DFT results

[HISS] CsPrCdSe3 [Cmcm, orthorhombic]: highest spin magnetic moment among all atomic sites = 1.992 μ_B
[DFT-LDA] C8H5ClN4 [P-1, triclinic]: hole effective mass m_h* harmonically averaged over directions = 2.080 m0
[PBEsol+D3(BJ)] GeS2 [P41212, tetragonal] (remark: doubtful: it includes the strain energy of another functional's geometry): E_f = -0.4 eV/atom [measured: GeS2 (phase not stated): formation enthalpy = -125.4 kJ/mol (298 K)]
[N12-SX] LiScHf2O6 [R3, rhombohedral]: computed band gap = 6.5 eV
[GGA-PBEsol] ZrTeSe [P1, triclinic], 67% unlike-species pairs, P1 ordering: calculated density = 7.061 g cm⁻³, mean NN distance = 2.795 angstrom, lattice parameter along the a axis = 5.708 angstrom, b-axis lattice constant = 7.325 angstrom, unit-cell parameter c = 7.425 angstrom
[HSEsol+SOC] Ta2W3Al2 [R-3m, rhombohedral]: cell volume per atom = 16 Å³ per atom
[revTPSS] V3MoC4 [Imma, orthorhombic] (remark: doubtful: it includes the strain energy of another functional's geometry): energy per atom referenced to the P4/mmm atomic arrangement = -6.196 meV per atom
[GGA-PBEsol] PuSb [Fm-3m, cubic], +2.25% biaxial (001) strain at constant perpendicular cell length: mean NN distance = 3.067 angstrom, min. Sb–1NN distance = 3.067 angstrom, maximum first-shell bond length around antimony = 3.136 angstrom
[MACE-MPA-0 (machine-learned potential)] K2NiF4-type Sr2VO4, biaxially strained by -1.5% in the (100) plane: energy difference ΔE with respect to the unstrained lattice = 3.557 meV per atom, ⟨σ_∥⟩ (tension positive) = -2.809 GPa
[AM05] InSb [P-6m2, hexagonal], with the lattice vectors of InBi: density of electronic states g(E) within roughly 0.2 eV on either side of the Fermi level = 0.560 states/eV per atom, average band velocity magnitude at E_F = 9.560 10⁵ m/s
[MACE-MPA-0 (machine-learned potential)] FeCo2Al [P4/mmm, tetragonal]: E_f = -0.3 eV/atom [measured: FeCo2Al (alloy, Pm-3m): formation enthalpy = -90 kJ/mol (298 K, high-temperature direct synthesis calorimetry)]
[GGA-PBEsol] PtCo4In [P-6m2, hexagonal]: cell volume per atom = 13 Å³ per atom
[DFT-LDA] Zr5WZn2 [I4/mmm, tetragonal]: density of electronic states g(E) within roughly 0.2 eV on either side of the Fermi level = 1.084 states/eV per atom
[BLYP] Ni4AuAl3 [P4/mmm, tetragonal]: density of electronic states g(E) within roughly 0.2 eV on either side of the Fermi level = 0.527 states/eV per atom
[r2SCAN+D3(BJ)] AgTe2O5 [C2/c], +1.6% biaxial strain in the (001) plane, other dimensions held: computed band gap = 0.0 eV
[TASK] TeSe3O [P1, triclinic], biaxially strained by -1.5% in the (001) plane: electron band mass = 0.64 m0
[PET-OMAD-S (machine-learned potential)] Pb2Cd3SnTe6 [P3m1]: elastic constant C44 = 26.37 GPa, ν_VRH = 0.318, polycrystalline longitudinal elastic wave velocity v_l = 3.069 km s⁻¹, transverse sound velocity v_t of the polycrystalline aggregate = 1.586 km s⁻¹, Debye temperature from elastic wave velocities = 170.8 K
[HSEsol] K3CeP2S8 [P21/c, monoclinic]: net magnetic moment μ = 0.1 μB/atom
[HSE] LaSiO [R-3m, rhombohedral]: computed smallest valence-to-conduction band gap at the same k-point = 1.234 eV, hole effective mass m_h* harmonically averaged over directions = 1.267 m0, median optical transition energy E_med = 3.963 eV
[r²SCAN] La2CuAu3Sn4 [P-4m2, tetragonal], biaxially strained by +1.6% in the (110) plane: cell volume per atom = 24 Å³ per atom
[DFT-LDA] IrAg7 [Fm-3m, cubic], at 3 gigapascals: density of electronic states g(E) within roughly 0.2 eV on either side of the Fermi level = 0.406 states/eV per atom
[GGA-PBEsol] K3Na2AuO2Te [P-4m2], +1% biaxial strain in the (001) plane: hole effective mass m_h* harmonically averaged over directions = 1.411 m0, energy difference ΔE with respect to the unstrained lattice = 0.766 meV per atom, ⟨σ_∥⟩ (tension positive) = 0.517 GPa
[PET-OMAD-S (machine-learned potential)] InAl4P4Sb [R3m]: cell volume per atom = 23 Å³ per atom
[PET-OMat-S+D3(BJ) (machine-learned potential)] LiYI4 [P-1, triclinic]: cell volume per atom = 36 Å³ per atom
[rVV10] Bi2GaSbTe6 [Pm, monoclinic], 50% unlike-species pairs, Pm ordering: total energy with respect to the Pm configuration with 30% unlike-atom pairs = -2.816 meV per atom
[PET-OMAD-S (machine-learned potential)] La2CuSi2 [C2/m]: E_f = -0.7 eV/atom
[PET-MAD-S 1.6 (machine-learned potential)] MgSn2CdTe4 [P2/m, monoclinic]: E_f = -0.5 eV/atom
[r²SCAN] Ca3CoO [Pm-3m]: E_f = -1.0 eV/atom
[rev-vdW-DF2] LiGeBiSe3 [P3m1, trigonal]: frequency of the lowest Γ-point optical mode (negative values denote imaginary frequencies) = 54.91 1/cm
[SevenNet-l3i5 (machine-learned potential)] CoPtAl2 [R3, rhombohedral]: E_f = -0.8 eV/atom
[SevenNet-l3i5 (machine-learned potential)] IrRu [P-3m1]: cell volume per atom = 14 Å³ per atom
[SevenNet-l3i5 (machine-learned potential)] BaSrCa2Sb2O [I4mm, tetragonal]: elastic constant C44 = 15.61 GPa, ν_VRH = 0.296, polycrystalline longitudinal elastic wave velocity v_l = 3.873 km s⁻¹, transverse sound velocity v_t of the polycrystalline aggregate = 2.087 km s⁻¹, Debye temperature from elastic wave velocities = 224.3 K